Computed values

LaAcTi2O6 (space group Imm2) was studied in r2SCAN, where its energy of formation equals -3.50 eV per atom.

Within r²SCAN+U, LuYCr2O8 (space group I-4m2) (remark: the magnetic order is undecided) is found to have a largest atomic moment of 0.87 μB, a magnetisation of 0.15 T and a lead of parallel spins over the best other order of 5 meV per magnetic atom.

NaFeO2 (space group Pna21) was studied in r²SCAN+U, where its lead of the best altermagnetic order over the best other equals 63.5 meV per magnetic atom, its mean altermagnetic splitting equals 0.022 eV and its largest altermagnetic splitting equals 0.21 eV.

Cs2RbBe2TaO6 (space group P-3m1) was studied in HSE06, where its calculated band gap equals 4.65 eV.

ScCuPb (space group Pnma) was studied in r2SCAN, where its energy of formation equals -0.33 eV per atom.

Within r²SCAN0, CaIrO3-type magnesium metasilicate is found to have a net moment of 0.00 μB per atom.

Within r2SCAN, Nb2Rh6B (space group P-3m1) is found to have a net moment of 0.00 μB per atom.

ZrReSi (space group P-62m) was studied in r2SCAN, where its shear modulus equals 139 GPa and its Young's modulus equals 344 GPa.

Na7Fe3O4S4 (space group P-4) was studied in r2SCAN, where its net moment equals 0.00 μB per atom.

Gd2PtAl6Si4 (space group R-3m) was studied in r2SCAN (remark: the magnetic order is undecided), where its largest atomic moment equals 7.07 μB, its magnetisation equals 0.65 T, its size of the spin polarisation at Fermi level equals 8 % and its lead of parallel spins over the best other order equals 1 meV per magnetic atom.

NaV2O5F (space group I2_12_12_1) was studied in HSE06, where its calculated band gap equals 2.99 eV.

Within HSE06, LuAuS2 (space group R-3m) is found to have a calculated band gap of 2.71 eV.

Mg2Hg4Si3Te11 (space group P1) was studied in r2SCAN, where its calculated band gap equals 1.36 eV.

Within r²SCAN+U, Sc2V3F15 (space group P2/m) is found to have a largest atomic moment of 1.54 μB, a magnetisation of 0.00 T and a lead of parallel spins over the best other order of -9 meV per magnetic atom.

Within r²SCAN+U, CoFeCrO4 (space group Imma) is found to have a lead of parallel spins over the best other order of -148 meV per magnetic atom.

Within PBE, Hg2GeTe4 (space group I-42m) is found to have a volume of 36.0 Å³ per atom.

RbPdAuCl4 (space group Imma) was studied in r2SCAN, where its volume equals 29.3 Å³ per atom.

LiYGe (space group P-62m) (spin polarisation off) was studied in r2SCAN, where its volume equals 20.5 Å³ per atom.

Within r2SCAN, BeGa2O4 (space group Pm) is found to have a bulk modulus of 146 GPa.

VMoC2 (space group P63/mmc) was studied in PBE, where its density equals 7.35 g/cm³, its cohesive energy equals 7.13 eV/atom and its states at Fermi level equals 0.41 per eV per atom.

SrCoN (space group Cmcm) was studied in r2SCAN, where its volume equals 18.8 Å³ per atom.

antimony(III) oxyfluoride (space group Pca2_1) was studied in HSE06+D3, where its calculated band gap equals 4.48 eV.

Within r2SCAN, sodium hydroxide (space group Cmcm) is found to have a volume of 9.4 Å³ per atom. As measured, NaOH (P21/m) has a volume of 10.98 Å³/atom (diffraction).

Mn2Fe2NiZn (space group P4/nmm) was studied in r2SCAN, where its volume equals 12.5 Å³ per atom.